Simulation summary

With PBEsol, we obtain for monoclinic FeCo₄Cu₈ [C2/m, monoclinic] (at a pressure of 8 GPa) (remark: doubtful: the average over energy may be far from the value at the Fermi level itself, and can even change the other way) a density of states within about 0.4 eV of the Fermi level of 0.842 states/eV per atom.
Calculations on hexagonal NbIrCo [P6₃/mmc, hexagonal] with r²SCAN+rVV10 yield a volume of 14 Å³/atom.
With PBEsol, we obtain for cubic Zn₄P₆N₁₂S [I4̄3m, cubic] (uniaxial strain ε = -1.5% along [111]) an energy relative to the unstrained cell of 2.140 meV/atom and a uniaxial stress, positive in tension of -3.555 GPa.
Calculations on orthorhombic Pt₂FePd [Imm2, orthorhombic] with LDA (remark: doubtful: it includes the strain energy of another functional's geometry) yield a formation energy of 0.0 eV/atom.
With GW (G₀W₀@PBE), we obtain for monoclinic GeAsS₃ [C2/m, monoclinic] a calculated band gap of 2.3 eV.
With r2SCAN, we obtain for monoclinic Mg₆S₅Se [C2/m, monoclinic] a formation energy of -1.6 eV/atom.
With r2SCAN, we obtain for hexagonal Mo₂Ir₃Co₃ [P6̄m2, hexagonal] a lattice constant a of 5.373 Å, a lattice constant c of 4.256 Å, a density of 14.75 g/cm³ and a mean distance to the nearest neighbour of 2.631 Å.
Calculations on CsHgNO3Cl2 [P63/mmc] with optB88-vdW yield an electron effective mass of 1.00 m_e.
With HSE06, we obtain for cubic MgO [Pm3̄m, cubic] (at a pressure of 8 GPa) a volume of 9 Å³/atom. In experiments on MgO (Fm-3m) at ambient pressure, the volume is 9.35 Å³/atom (300 K, diffraction).
With PBEsol, we obtain for orthorhombic TaIr₂Co [Ama2, orthorhombic] a volume of 14 Å³/atom.
With HISS, we obtain for rhombohedral CuMn₂IO₆ [R3, rhombohedral] a magnetic moment of 0.8 μB/atom.
Calculations on trigonal W₂MoSe₄Te₂ [P3m1, trigonal] with HSE06+D3 yield a calculated smallest direct gap of 1.404 eV and a hole mass (harmonic mean over directions) of 0.709 m_e.